| Compound | Symmetry | Case | Theory | Remark | Result | measured |
|---|---|---|---|---|---|---|
| alpha-Sr2VO4 | I4/mmm | - | HSE06 | - | formation energy -2.9 eV per atom | - |
| Cr2RhO4 | Fd-3m, cubic | - | r²SCANh | - | band gap by r2SCANh 2.28 eV; excess of the least direct gap over the band gap by r2SCANh 0.16 eV | - |
| CoTaN2 | P63/mmc, hexagonal | - | r²SCAN | - | volume 10 Å³ per atom | - |
| AlPO4 | I-4, tetragonal | - | DD-r²SCANH | - | calculated band gap 10.9 eV | AlPO4 (phase not stated): optical gap = 8.1 eV |
| Y2Mn7O10 | Pm, monoclinic | - | r²SCAN+U | the magnetic order is undecided | magnetic moment 0.3 μB per atom | - |
| spinel CdIn2Se4 | Fd-3m, cubic | gap: G0W0, wavelength: 589, thickness: 500 | r²SCAN+rVV10 with independent particles and G0W0's gap | - | spread of the onset of absorption between polarisations 0.00 eV; absorption coefficient at 589 nm 5.08 per μm; limiting solar efficiency of a film 500 nm thick 22.0 %; electronic permittivity by independent particles 7.60 | - |
| Na2VS2F | P-3m1, trigonal | - | r²SCAN | - | volume 16 Å³ per atom | - |
| ordered In0.4Al0.6F3 | P-6m2, hexagonal | - | HSE06 | - | calculated least direct gap 7.39 eV | - |
| ZnGeTeO6 | P42nm, tetragonal | - | r²SCAN | - | bulk modulus 206 GPa | - |
| AgTcO4 | I-42m, tetragonal | - | an optimally tuned hybrid (PBE-based) | - | tuned share of exact exchange at short range 38.1 %; spread of the Wannier function that it's tuned on 1.66 Å² | - |
| UTaN2 | Pnma, orthorhombic | - | r²SCAN | - | magnetic moment 0.0 μB per atom | - |
| ScAsO3 | R3m, rhombohedral | - | r²SCAN+rVV10 | - | magnetic moment 0.0 μB per atom | - |
| PdTiF6 | R-3, rhombohedral | - | HSE06 | - | calculated least direct gap 4.28 eV; density 3.64 g/cm³ | - |
| RbBaGdH6 | P-6, hexagonal | - | r²SCAN | - | density 4.52 g/cm³; energy above competing phases 17 meV/atom; cohesive energy 2.86 eV/atom | - |
| ThVN3 | Pnma, orthorhombic | - | GGA-PBE | - | volume 12 Å³ per atom | - |
| Re3Al | Pm-3n, cubic | - | GGA-PBE | - | volume 15 Å³ per atom | - |
| Pd3I2O12 | C2, monoclinic | - | r²SCAN+rVV10 | - | formation energy -0.3 eV per atom | - |
| PbSnS2 | Pmc21, orthorhombic | - | r²SCAN+rVV10 | - | density 6.42 g/cm³; energy above competing phases -2 meV/atom; cohesive energy 3.78 eV/atom | PbSnS2 (teallite, Pnma): density = 6.567 g/cm³ (calculated from X-ray cell) |
| ZrIr2Cu | I4/mmm, tetragonal | - | r²SCAN | - | formation energy -0.5 eV per atom | - |
| Na2Y2CdTe5 | P3m1 | - | r²SCAN+rVV10 | - | volume 32 Å³ per atom | - |
| ZnMoTeO6 | P21212, orthorhombic | - | r²SCAN+rVV10 | - | density 5.51 g/cm³; energy above competing phases 13 meV/atom; cohesive energy 4.74 eV/atom | density = 5.3 g/cm³ (orthorhombic, directly measured, not from cell) |
| AlReO4 | P2/c | - | r²SCAN | - | shear modulus 153.1 GPa; Young's modulus 384 GPa | - |
| ordered CuI0.5Br0.5 | P-4m2, tetragonal | - | r²SCAN+rVV10 | - | bulk modulus 50 GPa | - |
| BaIr2Ge2 | I4/mmm, tetragonal | - | GGA-PBE | - | formation energy -0.6 eV per atom | - |
| GeMoN2S | P3m1, trigonal | - | r²SCAN+rVV10 | - | volume 13 Å³ per atom | - |
| MgAlCrO4 | P-4m2, tetragonal | - | r²SCAN+U | - | lead of parallel spins with both orders on one structure -32.6 meV per magnetic atom; change of the lead of parallel spins for each 1% more volume 2.63 meV per magnetic atom; excess volume of parallel spins over the opposed order 0.31 %; size of the moments with parallel spins over that in the opposed order 1.01; share of the antiparallel order's lead that 1% more volume takes away 8.1 %; lead of the antiparallel order, with both orders on one structure 33 meV per magnetic atom | - |
| KTl2AlF6 | Fm-3m, cubic | - | r²SCAN | - | volume 16 Å³ per atom | - |
| LiBi2O2Br3 | I4/mmm | - | r²SCANh | - | magnetic moment 0.0 μB per atom | - |
| RbAg3Cd(CN)6 | P312 | - | r²SCAN | - | volume 21 Å³ per atom | - |
| CeIrSi3 | I4mm, tetragonal | - | r²SCAN | - | density 7.84 g/cm³; states at Fermi level 0.37 per eV per atom | - |
| LiMn2O4 | Imma, orthorhombic | - | r²SCAN+U+rVV10 | - | magnetic moment 0.4 μB per atom | - |
| CF | P-3m1, trigonal | - | r²SCAN+rVV10 | - | volume 8 Å³ per atom | CF (I41/a): volume = 12.62 Å³/atom (125 K, diffraction) |